Simulation summary

1. intermetallic PdCd2Al (Pm): PBEsol formation energy -0.28 eV/atom
2. scandium aluminum oxide (ScAl3O6) (Cm), on the lattice of GaAl3O6: PBEsol hole effective mass m_h* harmonically averaged over directions 0.809 m_0
3. indium gallium aluminum nitride (In2GaAl3N6) (Cm), +1.5% shear strain between [100] and [010]: PBEsol strain energy per atom 0.687 meV/atom, shearing stress 1.211 GPa
4. Ga2AlPAs2 (P3m1), +1.2% uniaxial strain along [0001]: PW91 theoretical band gap E_g 0.70 eV
5. W2Mo2S7Se (P3m1), +1% biaxial strain in the (0001) plane: PBE+D3(BJ) hole effective mass m_h* harmonically averaged over directions 0.807 m_0, strain energy per atom 2.871 meV/atom, average in-plane normal stress (+ tensile, − compressive) 2.744 GPa
6. strontium zirconium titanium oxide (Sr2ZrTiO6) (I4/m): PBEsol a 5.610 Å, lattice parameter c 8.077 Å, density 5.361 g cm⁻³, mean NN distance 2.096 Å
7. Rb4ZnHgCl8 (Pm): r2SCAN+rVV10 (remark: doubtful) hole effective mass m_h* harmonically averaged over directions 1.357 m_0
8. ordered Si0.5Ge0.5 (I-4m2), +2% uniaxial strain along [110]: PBEsol lowest zone-center optical phonon frequency (negative if imaginary) 78.14 cm⁻¹
9. ZrSi3O8 (C2/m): GLLB-SC theoretical band gap E_g 6.05 eV
10. Cd2Zn2S3Se (P3m1): PBEsol (remark: doubtful) ⟨ε_∞⟩ 6.564, long-wavelength index of refraction (isotropic average) 2.562
11. I-AuBr: MACE-MPA-0 (machine-learned potential) (remark: doubtful: it includes the strain energy of another functional's geometry) formation energy -0.22 eV/atom [expt.: AuBr (phase not stated): formation enthalpy = -14 kJ/mol (298 K)]
12. HfMoSi2C4 (P3m1): PET-OMat-S (machine-learned potential) lowest zone-center optical phonon frequency (negative if imaginary) 54.29 cm⁻¹
13. In6P3AsSb2 (Pm): revPBE theoretical band gap E_g 0.00 eV
14. altaite (PbTe): WC mean atomic volume 33.3 Å3/atom [expt.: volume = 33.36 Å³/atom (120 K, diffraction)]
15. Sr3Al3Si2TaO14 (P321), on the lattice of Sr3Ga3Si2TaO14: SevenNet-l3i5+D3(BJ) (machine-learned potential) bulk modulus K 88 GPa
16. ordered ZnS0.875Se0.125 (P3m1), +3% uniaxial strain along [0001]: PBE0@PBE theoretical band gap E_g 3.38 eV
17. ordered In0.5Al0.5P (P-4m2), +2% biaxial strain in the (001) plane, other dimensions held: GFN1-xTB (tight binding) strain energy per atom 8.875 meV/atom, average in-plane normal stress (+ tensile, − compressive) 2.839 GPa
18. lead zirconium titanium oxide (Pb2ZrTiO6) (P4mm), -1% uniaxial strain along [110]: CHGNet 0.3.0 (machine-learned potential) mean atomic volume 14.6 Å3/atom
19. IrNi3Ge2Si2 (Pm), +3% biaxial strain in the (001) plane: PET-OMat-S (machine-learned potential) mean atomic volume 13.9 Å3/atom
20. tungsten titanium oxide (WTiO4) (Cmmm), -1% uniaxial strain along [100]: PBE a 6.618 Å, cell length b 6.918 Å, lattice parameter c 2.889 Å, density 7.423 g cm⁻³, mean NN distance 1.984 Å, shortest Ti–neighbor distance in the first coordination shell 1.976 Å
21. MoSTe (R3m), at 2 GPa: TASK average electron effective mass 0.52 m_0
22. β-Ge3N4: MS2 theoretical band gap E_g 2.38 eV
23. ordered Sc0.75Al0.25N (Pmmm), +1.5% biaxial strain in the (100) plane: MACE-MPA-0 (machine-learned potential) lowest zone-center optical phonon frequency (negative if imaginary) -166.3 cm⁻¹
24. LiZnPO4 (I-4), +2% uniaxial strain along [001]: HSE06@PBE theoretical direct band gap 7.045 eV
25. intermetallic NiMn (P-6m2): r2SCAN+rVV10 (remark: not the ground state; doubtful) electronic DOS in a window of about ±0.2 eV centered on the Fermi energy 1.406 states/eV per atom, average Fermi velocity 2.834 10⁵ m/s
26. intermetallic CoNi3 (R-3m), +1.5% biaxial strain in the (0001) plane: r2SCAN theoretical band gap E_g 0.00 eV
27. TiSSe (P-3m1), -2% uniaxial strain along [1-100]: LDA electronic DOS in a window of about ±0.2 eV centered on the Fermi energy 0.287 states/eV per atom
28. NaH4N3C3O4 (P-1), +2% uniaxial strain along [001]: PBE+D3(BJ) mean atomic volume 9.9 Å3/atom [expt.: unstrained NaH4N3C3O4 (P-1): volume = 9.97 Å³/atom (296 K, diffraction)]
29. ordered In0.5Ga0.5S, ultrathin sheet: PET-MAD-S 1.6 (machine-learned potential) (remark: without LO-TO splitting) top zone-centre optical mode 332 cm⁻¹
30. O3-NaCoO2 (R-3m): PBEsol theoretical band gap E_g 0.83 eV
31. indium copper gallium oxide (InCuGa2O4) (P-6m2), +1.12% shear strain between [0001] and [11-20]: PBEsol mean NN distance 1.972 Å, shortest O–neighbor distance in the first coordination shell 1.843 Å, longest O bond length in the first coordination shell 2.256 Å
32. ordered Hf0.75Zr0.25O2 (Amm2), -2.4% uniaxial strain along [010]: LDA (remark: doubtful: it includes the strain energy of another functional's geometry) strain energy per atom 3.241 meV/atom